{"compound": "rutile SnO2", "space_group": "P42/mnm", "system": "+0.75% uniaxial strain along [001]", "method": "CHGNet 0.3.0+D3(BJ) (machine-learned potential)", "mean atomic volume [Å^3/atom]": 12, "lab value": "unstrained SnO2 (P42/mnm): volume = 11.91 Å³/atom (diffraction)"}
{"compound": "Cs3LiCrO4", "space_group": "C2/c", "method": "PBE+U", "mean atomic volume [Å^3/atom]": 21}
{"compound": "Mg4Hg2SeSTe4", "space_group": "C2", "method": "DFT (PBEsol)", "mean atomic volume [Å^3/atom]": 31}
{"compound": "Zr2NP", "space_group": "R-3m", "method": "PET-OMat-S (machine-learned potential)", "mean atomic volume [Å^3/atom]": 15}
{"compound": "TaMo3S8", "space_group": "P-6m2", "method": "PBE+D3(BJ)", "mean atomic volume [Å^3/atom]": 18}
{"compound": "Na2Ba3Sr3", "space_group": "R3m", "method": "DFT (PBE)", "mean atomic volume [Å^3/atom]": 56}
{"compound": "Sr2HfTaO6", "space_group": "C2/m", "method": "DFT-LDA", "mean atomic volume [Å^3/atom]": 13}
{"compound": "mercury telluride (HgTe)", "space_group": "F-43m", "method": "PBEsol+D3(BJ)", "mean atomic volume [Å^3/atom]": 34, "lab value": "volume = 33.70 Å³/atom (diffraction)"}
{"compound": "CrNbTe2O10", "space_group": "P4", "method": "CHGNet 0.3.0 (machine-learned potential)", "mean atomic volume [Å^3/atom]": 15}
{"compound": "Sr2TlAsI2", "space_group": "P-6m2", "method": "DFT (r2SCAN)", "mean atomic volume [Å^3/atom]": 38}
{"compound": "TiPBr", "space_group": "P3m1", "system": "-0.5% biaxial strain in the (0001) plane", "method": "PBE+D3(BJ)", "mean atomic volume [Å^3/atom]": 21}
{"compound": "Zn4S3Se", "space_group": "P3m1", "system": "+0.5% biaxial strain in the (0001) plane", "method": "DFT (PBEsol)", "mean atomic volume [Å^3/atom]": 20}
{"compound": "CsCoAsO4", "space_group": "Pna21", "method": "PBE+U", "mean atomic volume [Å^3/atom]": 19}
{"compound": "PbPt3S4", "space_group": "Pmmm", "method": "DFT-LDA", "mean atomic volume [Å^3/atom]": 20}
{"compound": "delafossite copper indium oxide", "space_group": "R-3m", "system": "(10-10) biaxial strain, ε = +1%", "method": "DFT (r2SCAN)", "mean atomic volume [Å^3/atom]": 14, "lab value": "unstrained CuInO2 (R-3m): volume = 13.60 Å³/atom (diffraction)"}
{"compound": "lithium hydroxide (LiOH)", "space_group": "R3m", "system": "-4.5% uniaxial strain parallel to [0001]", "method": "DFT (r2SCAN)", "mean atomic volume [Å^3/atom]": 7, "lab value": "unstrained LiOH (P4/nmm): volume = 9.08 Å³/atom (diffraction)"}